Simulation summary

r2SCAN predicts that natrochalcite-type RbH3Cu2S2O10 (lattice fixed to that of KH3Cu2S2O10) has a theoretical band gap of 1.18 eV.
HSE06 gives MnNb4 (C2/m) a theoretical band gap of 0.00 eV.
HSE06 gives Cs2NaGaBr6 (Fm-3m) (lattice fixed to that of Cs2NaInBr6) a theoretical band gap of 2.69 eV.
r2SCAN+D3(BJ) predicts that CS14 (R-3m) (at 0.5 GPa) has a theoretical band gap of 2.55 eV.
HSE06 gives Sc2PtGa (P4/mmm) a theoretical band gap of 0.00 eV.
HSE06+D3 gives CClAs (I4mm) a theoretical band gap of 3.99 eV.
r2SCAN+SOC predicts that Nb2Pd4InGa (Pmmm) ([001], [100] shear strain component = +6.75%) has a theoretical band gap of 0.00 eV.
SCAN gives VTiTaO6 (P42nm) a theoretical band gap of 0.65 eV.
r2SCAN predicts that bismuth sodium titanate (R3) ((0001)-plane biaxial strain: +2.4%) has a theoretical band gap of 3.04 eV. Experimentally, unstrained Bi0.5Na0.5TiO3 (rhombohedral perovskite, R3c) has a band gap of 3.07 eV (powder, UV-vis absorption).
PBEsol gives MoRuCo (P63/mmc) (uniaxial strain ∥ [1-100]: +0.75%) a theoretical band gap of 0.00 eV.
HSE06 predicts that gallium vanadate (Cmcm) has a theoretical band gap of 4.84 eV.
GW (G0W0 from r2SCAN) gives LaAu2InO4 (C2/m) a theoretical band gap of 2.73 eV.
mBEEF gives Ba2CuFeO3S (P4/nmm) ((100)-plane biaxial strain: -2.4%) a theoretical band gap of 0.00 eV.
HISS gives Pb3Sn2Se2Te3 (C2/m) a theoretical band gap of 0.47 eV.
HSE12s predicts that Li2MnSnSe4 (I-4) has a theoretical band gap of 2.66 eV. Experiment gives Li2MnSnSe4 (orthorhombic) a band gap of 2.03 eV.
M05-2X gives Cd3Zn3Se5Te (P3m1) ((0001)-plane biaxial strain: +0.8%) a theoretical band gap of 3.79 eV.
r2SCANh gives PdTe2Br6 (P-1) (at 2 GPa) a theoretical band gap of 1.33 eV.
HSE12s predicts that Gd2Au2In (P4/mbm) has a theoretical band gap of 0.00 eV.
HSE06+D3 predicts that In4Ga2Se5S (P3m1) (-2.4% uniaxial strain along [1-100]) has a theoretical band gap of 1.50 eV.
HSE06 gives Y3CoAl3Si2 (P-62m) ([0001], [1-100] shear strain component = +4.5%) a theoretical band gap of 0.00 eV.
HSE06 gives Gd2O3 (P-4m2) a theoretical band gap of 2.71 eV. Measurements on Gd2O3 (cubic, Ia-3) find a band gap of 5.4 eV.
vdW-DF-cx predicts that CaHfO3 (P63/mmc) has a theoretical band gap of 3.73 eV.
HSE06+D3(BJ) predicts that C6H9N3S2 (P21) ((001)-plane biaxial strain: +3%) has a theoretical band gap of 2.94 eV.
WC gives RuAl2 (I4/mmm) (uniaxial strain ∥ [110]: +2%) a theoretical band gap of 0.00 eV. As measured, unstrained RuAl2 (Fddd) has a band gap of 0.3 eV (polycrystal, 95% dense, Arrhenius fit of resistivity above 500 K).
DD-RSH-CAM predicts that carbon dioxide (P42/mnm) has a theoretical band gap of 12.40 eV.
LAK gives VTiTaGe3 (Imm2) (at 15 GPa) a theoretical band gap of 0.00 eV.
PBEsol+SOC gives Mg2HgS2Te (I-4m2) a theoretical band gap of 0.84 eV.
r2SCAN gives Co2Ni2SnSi (Pmc21) a theoretical band gap of 0.00 eV.
SCAN+rVV10 gives W2VS5Te (P3m1) (lattice fixed to that of W2ZrS5Te) a theoretical band gap of 0.00 eV.
PBEsol predicts that Sr2TaNbN2O4 (P4cc) (at 5 GPa) has a theoretical band gap of 1.03 eV.
r2SCAN+SOC gives neptunium (P4/nmm) a theoretical band gap of 0.00 eV. In experiments on it, the band gap is 0 eV (β, metallic, no gap).
HSE06+D3(BJ) gives SnSSe (C2/m) a theoretical band gap of 1.65 eV. Measurements on SnSSe (alloy, P-3m1) find a band gap of 1.59 eV (nanostructure, diffuse reflectance).